First-principles data

| crystal | symmetry | system | experiment | functional | result |
|---|---|---|---|---|---|
| Li₂TaO₃ | C2/m | - | - | r2SCAN meta-GGA | volume 9.5 Å³/atom |
| Sn₅S₈Se₂ | C2/m | 2D sheet, 2 layers | bulk SnS1.6Se0.4 (alloy, P-3m1): band gap = 1.9 eV (300 K, piezoreflectance) | HSE12+SOC | calculated band gap 2.01 eV |